According to r2SCAN, a Ta substitutional on Zn in ilmenite-type ZnSiO$_{3}$ (1-in-8 replacement) has a lattice constant a of 4.734 Å, a lattice constant c of 14.28 Å, a mean distance from the doped site to its 3 nearest neighbours of 2.172 Å and a change in volume per atom of 3.039 %.
At the PBEsol level, a (100) film of Sc3SiN (about 9 Å thick (on the ordered crystal's own axes)) shows a lattice constant a of 4.337 Å, a lattice constant b of 6.050 Å, a mean distance to the nearest neighbour of 2.250 Å and a height between the outermost atoms of 8.323 Å.
At the PBEsol level, HfFeRhAl in F-43m shows a lattice constant a of 6.093 Å, a density of 10.69 g/cm³, a mean distance to the nearest neighbour of 2.639 Å and a shortest distance between two atoms of 2.639 Å.
According to r2SCAN, a Zr substitutional on Y (6-fold site) in S7 Y8 in I4/mmm, tetragonal (1-in-16 replacement) has a lattice constant a of 7.751 Å, a lattice constant c of 10.96 Å, a mean distance from the doped site to its 6 nearest neighbours of 2.709 Å and a change in volume per atom of -1.252 %.
At the r2SCAN level, a Mn substitutional on Fe (next to 8 Fe) in Fe3 Ir1 in Fm-3m, cubic (1-in-24 replacement) shows a lattice constant a of 5.892 Å, a mean distance from the doped site to its 8 nearest neighbours of 2.589 Å and a change in volume per atom of 0.548 %.
At the r2SCAN level, Ta2NiSi2 in C2/m shows a lattice constant a of 8.483 Å, a lattice constant b of 5.015 Å, a lattice constant c of 3.620 Å, a density of 11.37 g/cm³, a mean distance to the nearest neighbour of 2.407 Å and a mean distance from Ta to its 15 nearest neighbours of 2.898 Å.
At the HSE06 level, Na2PdS2 in Cmc21 shows a lattice constant a of 3.543 Å, a lattice constant b of 10.38 Å and a lattice constant c of 10.93 Å.
At the r2SCAN level, an In substitutional on Al (site 6 of 7) in Al7 As2 P5 in Cm, monoclinic (1-in-21 replacement) shows a lattice constant a of 17.11 Å, a lattice constant b of 3.929 Å, a lattice constant c of 9.616 Å, a mean distance from the doped site to its 4 nearest neighbours of 2.532 Å and a change in volume per atom of 1.038 %.
According to r2SCAN, Hf1 In2 in I4$_{1}$/amd, tetragonal has a lattice constant a of 4.389 Å, a lattice constant c of 27.07 Å, a density of 10.40 g/cm³, a mean distance to the nearest neighbour of 3.020 Å and a shortest distance between two atoms of 2.984 Å.
At the HSE06 level, C1 Si1 in P3m1, trigonal shows a lattice constant a of 3.073 Å and a lattice constant c of 12.57 Å.
According to r2SCAN, CdZnSeTe in I212121 has a lattice constant a of 6.086 Å, a lattice constant b of 6.087 Å and a lattice constant c of 24.68 Å.
According to r2SCAN, Ca2 Ir4 Si3 Zn1 in P-4m2, tetragonal has a lattice constant a of 4.127 Å and a lattice constant c of 9.950 Å.
At the r2SCAN level, V substituting for Cu (next to 4 Al and 4 Cu) in beta1-Cu3Al in Fm-3m (1 in 24) shows a lattice constant a of 5.807 Å, a mean distance from the doped site to its 8 nearest neighbours of 2.586 Å and a change in volume per atom of 1.311 %.
At the HSE06+D3 level, ordered BiSbS$_{1.5}$Te$_{1.5}$ in P2/m, monoclinic shows a lattice constant a of 7.045 Å, a lattice constant b of 4.123 Å, a lattice constant c of 10.38 Å, a density of 6.351 g/cm³, a mean distance to the nearest neighbour of 2.762 Å and a β of the conventional cell of 98.45 °.
At the HSE06 level, ordered MgSe$_{0.8}$Te$_{0.2}$ in I-4m2, tetragonal shows a lattice constant a of 4.290 Å, a lattice constant c of 30.14 Å, a density of 3.383 g/cm³, a mean distance to the nearest neighbour of 2.606 Å and a shortest distance between two atoms of 2.588 Å.
At the r2SCAN+rVV10 level, a Si substitutional on P in Ge2 P2 Sr1 in R-3m, rhombohedral (1-in-14 replacement) shows a lattice constant a of 3.861 Å, a lattice constant c of 25.34 Å, a mean distance from the doped site to its 3 nearest neighbours of 2.483 Å and a change in volume per atom of -0.071 %.
At the HSE06+D3 level, Pt1 S2 Sn1 Te2 in Pm, monoclinic shows a lattice constant a of 5.859 Å, a lattice constant b of 3.822 Å, a lattice constant c of 6.543 Å and a β of the conventional cell of 91.50 °.
According to r2SCAN, a Si substitutional on In in In1 S1 in Pnnm, orthorhombic (1-in-16 replacement) has a lattice constant a of 4.655 Å, a lattice constant b of 10.69 Å, a lattice constant c of 3.930 Å, a mean distance from the doped site to its 4 nearest neighbours of 2.411 Å and a change in volume per atom of -1.466 %.
According to r2SCAN, KH8N3 in C2221 has a lattice constant a of 6.852 Å, a lattice constant b of 9.836 Å and a lattice constant c of 6.590 Å. Experimentally, KH8N3 (C2221) has a = 6.839, b = 9.953, c = 6.59 Å (on the paper's own axes).
At the r2SCAN level, a Cu substitutional on Ir in Ge3 Ir1 La2 in P6/mmm, hexagonal (1-in-4 replacement) shows a lattice constant a of 8.526 Å, a lattice constant c of 4.365 Å, a mean distance from the doped site to its 3 nearest neighbours of 2.407 Å and a change in volume per atom of -0.242 %.
At the r2SCAN level, As1 Cu3 S1 Se3 in Cm, monoclinic shows a lattice constant a of 7.732 Å, a lattice constant b of 7.786 Å and a lattice constant c of 6.669 Å.
According to HSE06, H3 Li2 N2 Na1 in Pm, monoclinic has a lattice constant a of 3.570 Å, a lattice constant b of 3.584 Å and a lattice constant c of 5.752 Å.
At the r2SCAN level, Cr substituting for W (3-fold site) in Nb2WAlC2 in P3m1 (1 in 8) shows a lattice constant a of 3.078 Å, a lattice constant c of 19.01 Å, a mean distance from the doped site to its 3 nearest neighbours of 2.006 Å and a change in volume per atom of -0.572 %.
At the r2SCAN level, Pt5 W1 in R32, rhombohedral shows a lattice constant a of 4.815 Å and a lattice constant c of 13.66 Å.
At the PBEsol level, a Ru substitutional on Co (site 6 of 8) in Co4 Cu1 Ni2 in P3m1, trigonal (dopant: Ru, 4.17%) shows a lattice constant a of 2.467 Å, a lattice constant c of 28.11 Å, a mean distance from the doped site to its 12 nearest neighbours of 2.472 Å and a change in volume per atom of 0.753 %.
At the PBEsol level, MgCu4Sn-type MgPrNi$_{4}$ shows a lattice constant a of 6.921 Å.
At the r2SCAN level, Al8 Ir15 Ru1 Ti8 in I-4m2, tetragonal shows a lattice constant a of 8.260 Å and a lattice constant c of 13.33 Å.
At the r2SCAN+D3(BJ) level, P substituting for S in SnS2 in C2/m (1 in 24) shows a lattice constant a of 10.62 Å, a lattice constant b of 6.454 Å, a lattice constant c of 6.250 Å, a mean distance from the doped site to its 2 nearest neighbours of 2.518 Å and a change in volume per atom of -0.313 %.
According to PBEsol, S substituting for Se in Lu2MnSe4 in Fd-3m (6.25% S) has a lattice constant a of 11.22 Å, a mean distance from the doped site to its 4 nearest neighbours of 2.607 Å and a change in volume per atom of -0.868 %.
According to r2SCAN, Cu4 Pd1 in C2/m, monoclinic has a lattice constant a of 8.146 Å, a lattice constant b of 3.668 Å, a lattice constant c of 5.763 Å, a density of 9.815 g/cm³, a mean distance to the nearest neighbour of 2.530 Å and a β of the conventional cell of 134.9 °.
At the HSE06 level, a Zn substitutional on Cu in 2H-YCuO$_{2}$ (1-in-8 replacement) shows a lattice constant a of 3.521 Å, a lattice constant c of 11.50 Å, a mean distance from the doped site to its 2 nearest neighbours of 1.929 Å and a change in volume per atom of 0.709 %.
According to HSE06, Sb substituting for In in InGaZnO4 in R3m (1 in 4) has a lattice constant a of 3.342 Å, a lattice constant c of 25.79 Å, a mean distance from the doped site to its 6 nearest neighbours of 2.277 Å and a change in volume per atom of 1.935 %.